At the r2SCAN0 level, C18H24N2O4 in P-1 (pressurized to 1 GPa) shows a calculated energy band gap of 2.43 eV.
According to BLYP+D3(BJ), C9H6AuClN3PS3 in P-1 has a calculated energy band gap of 3.12 eV.
In experiments on CaB6 (Pm-3m), the band gap is 1.15 eV (cubic hexaboride, single crystal, ARPES combined with RIXS and x-ray absorption). According to rSCAN, calcium hexaboride (CaB6) in Pm-3m has a calculated energy band gap of 0.00 eV.
Experiment gives HgI (I4/mmm) a band gap of 2.37 eV (at 300 K, by optical absorption, on a single crystal). At the HSE06+D3 level, mercurous iodide (HgI) in I4/mmm shows a calculated energy band gap of 2.56 eV.
According to LDA (VWN), TaCoNi2 in Amm2 ((001) in-plane biaxial strain of +3%) has a calculated energy band gap of 0.00 eV.
At the GW (G₀W₀@r2SCAN) level, Cu2CdSnS2Se2 in Amm2 shows a calculated energy band gap of 0.34 eV.
At the mBJ level, Cs2Sr2PAs in P4mm ((001) in-plane biaxial strain of -1.5%) shows a calculated energy band gap of 2.35 eV.
According to r2SCAN+SOC, KReBr6 in R-3 has a calculated energy band gap of 0.00 eV.
According to RS-DDH, Mg2WO5 in Cmcm has a calculated energy band gap of 4.50 eV.
In experiments on unstrained BaAl2O4 (P63), the band gap is 5.8 eV (approximate). According to PBE0, barium aluminate (BaAl2O4) in P6322 ((0001) in-plane biaxial strain of +1.2%) has a calculated energy band gap of 6.21 eV.
In experiments on Fe2O3 (R-3c), the band gap is 2.0 eV (hematite (corundum type), literature experiment). According to hybrid DFT (HSE06), alpha-ferric oxide has a calculated energy band gap of 2.25 eV.
At the r2SCANh level, Ge2Bi2S5 in P-3m1 shows a calculated energy band gap of 1.08 eV.